First-principles data

| Formula | Space group | Case | Functional | Remark | Result | observed |
|---|---|---|---|---|---|---|
| Sn₃SrTe₄ | R3̄m | - | r²SCAN+rVV10 | - | mean atomic volume 33.3 Å^3/atom | - |
| K3Nd(PO4)2 | P21/m | - | r²SCAN | - | mean atomic volume 14.3 Å^3/atom | - |
| Mg5Zn2 | Ibam | - | r²SCAN | - | net magnetization 0.00 Bohr magnetons per atom | - |
| HgTeY₂ | Cmcm | - | r²SCAN+rVV10 | - | bulk modulus 70 GPa | - |
| wurtzite OZn | P6₃mc | - | r²SCAN, harmonic | - | lowest zone-center optical phonon frequency from r2SCAN (imaginary modes shown as negative) 92 cm^-1; frequency of the top phonon branch at Γ at the r2SCAN level, ignoring LO-TO splitting 544 cm^-1; r2SCAN minimum phonon frequency ω_min over cell-doubling modes (< 0 if imaginary) 69 cm^-1; softest unstable phonon frequency calculated with the r2SCAN functional (negative, or 0 if there is none) 0 cm^-1; maximum phonon frequency (r2SCAN) 566 cm^-1; ⟨ωph⟩ (r2SCAN) 318 cm^-1 | highest zone-centre phonon 551.7 cm⁻¹ (single crystal, 10 K, inelastic neutron scattering) |
| Ta3O2 | Aem2 | - | HSE06 | - | ρ 13.46 g/cm³; E_compound − E_competing phases 68 meV/atom | - |
| HfO₃₂Zr₁₅ | P1 | - | r²SCAN | - | bulk modulus 190 GPa | - |
| SbTi | Fm3̄m | - | r²SCAN | - | mean atomic volume 22.1 Å^3/atom | SbTi (P63/mmc): volume 22.91 Å³/atom (diffraction) |
| Y2Ir2Al | Immm | elements: metals | PBEsol | - | minimum anti-site pair energy 1.86 eV | - |
| Ti4Mo2Si5 | Ibam | - | r²SCAN | - | net magnetization 0.00 Bohr magnetons per atom | - |
| CuSn2Sb3 | Cc | (100) surface | RPBE | - | E_surf 0.33 J m⁻² | - |
| Al₇Cu₂₄Pd | Imm2 | - | r²SCAN | - | bulk modulus 155 GPa | - |
| BaNi₃Si₂ | P6₃/mmc | - | r²SCAN | - | degree of elongation of the equilibrium particle shape 1; ECS flatness 1.13; fraction of the Wulff shape covered by the predominant {hkl} family 24 %; average surface energy of the equilibrium crystal shape 1.154 J m⁻²; E_form (5 nm NP) -0.342 eV/atom; sphericity of the equilibrium crystal shape 0.96 | - |
| Sr4CaO5 | I4/m | - | G0W0@r²SCAN (with r²SCAN's spin-orbit coupling added) | - | computed Eg^dir (G0W0+SOC) 5.83 eV; computed energy difference between the lowest direct and fundamental quasiparticle gaps (G₀W₀ including spin–orbit coupling) 0.10 eV | - |
| base-centered orthorhombic (BCO) NiTi(010) surface | - | - | r²SCAN | on (010), with the saddle 0.71 eV below the gas | Ea(H₂O(g) dissociative adsorption, r2SCAN) 0.00 eV | - |
| Cu₄Ga₂Zn₃ | R3̄m | - | r²SCAN+rVV10 | - | ρ 8.11 g/cm³; E_compound − E_competing phases 25 meV/atom; cohesive energy per atom 3.17 eV/atom; DOS at EF 0.25 per eV per atom | - |
| Pd₃Se₂(011̄2) surface | R32 | - | RPBE | - | RPBE ΔE_ads(*H) 0.38 eV; RPBE adsorption energy of OH 1.01 eV; DFT-RPBE adsorption energy of atomic hydrogen minus that of OH -0.63 eV | - |
| AlCuSSe | I2₁2₁2₁ | - | r²SCAN | - | clamped-ion permittivity ε∞ computed with the r2SCAN functional 6.46 | - |
| ReSi(112) surface | P4/nmm | - | r²SCAN | - | E_surf 2.20 J m⁻² | - |
| Br₂Gd₂S | R3̄m | - | r²SCAN+rVV10 | - | ρ 6.30 g/cm³; E_compound − E_competing phases -20 meV/atom; cohesive energy per atom 5.05 eV/atom; DOS at EF 0.21 per eV per atom | - |
| GaNZr₂ | P6₃/mmc | selenium dissolved at low concentration | r²SCAN | - | ΔH_sol(Se on N site) 0.28 eV; enthalpy of solution of Se substituting for N at the solubility limit 2.81 eV; volume change per Se atom substituting for N 17.0 Å³ | - |
| Be₂₆NiSe₂₇(110) surface | F4̄3m | - | r²SCAN | - | E_surf 0.53 J m⁻² | - |
| HfIrCu | Cmcm | (021) surface | r²SCAN | - | vacuum work function 3.57 eV | - |
| S₄Sc₄Se | C2/m | - | r²SCAN+rVV10 | - | G 51 GPa; Young's modulus E 124 GPa | - |